First-principles data

Compound; Space group; Case; Functional; Remark; Result; measured
tetragonal MnAu2; I4/mmm; -; PET-OMat-S (machine-learned potential); -; "shear modulus (VRH average) 25.62 GPa; Hill Young's modulus EH 71.75 GPa; elastic tensor component C11 123.8 GPa; elastic tensor component C12 120.7 GPa; elastic tensor component C13 107.2 GPa; elastic tensor component C33 169.7 GPa"; -
orthorhombic ordered Ba0.25Sr0.75Se0.25Te0.75; Amm2; (010) in-plane biaxial strain of +1%; DFT (LDA); -; harmonic mean of the directional hole effective masses 0.374 m_0; -
orthorhombic BaCu2Se2; Pnma; biaxially strained by +3% in the (001) plane, cell otherwise fixed; DFT (r2SCAN); -; "mean distance to the closest neighbouring atom 2.643 angstrom; minimum distance from Ba to its nearest neighbors 3.223 angstrom; first-shell Ba bond distance (max.) 3.737 angstrom"; -
monoclinic Ir2As5O12; C2/m; -; DFT (PBEsol); -; magnetic moment per atom 0.03 μB per atom; -
tetragonal BaAuAgGe2; I-4m2; -; DFT (PBEsol); -; cell volume per atom 22.1 Å³ per atom; -
orthorhombic Ti5C4N; Immm; -; MACE-MPA-0 (machine-learned potential); without LO-TO splitting; maximum zone-center phonon frequency (no LO-TO splitting) 668 cm-1; -
rhombohedral YAl3O6; R-3; -; LAK; -; cell volume per atom 10.6 Å³ per atom; -
tetragonal Pb2TiTaO6; P4/mmm; -; MACE-MPA-0 (machine-learned potential); -; "elastic tensor component C44 65.07 GPa; Poisson's ratio (Hill) 0.306; isotropic aggregate VP 5.217 km/s; speed of sound (shear waves, polycrystal) 2.756 km/s; Debye temperature (elastic) 387.5 K"; -
tetragonal CdLa5S8; I-4; -; PET-OMat-S (machine-learned potential); -; cell volume per atom 23.9 Å³ per atom; -
MgBeCd2Te4; P3m1; -; AM05; -; electron effective mass m* 0.12 m_0; -
Mn2AlSi; I4/mmm; spins ferromagnetic; DFT (r2SCAN); -; magnetic moment per atom 1.20 μB per atom; -
triclinic C5H9NO3S; P1; -; PET-OMat-S+D3(BJ) (machine-learned potential); -; cell volume per atom 9.0 Å³ per atom; volume 9.70 Å³/atom (298 K, diffraction)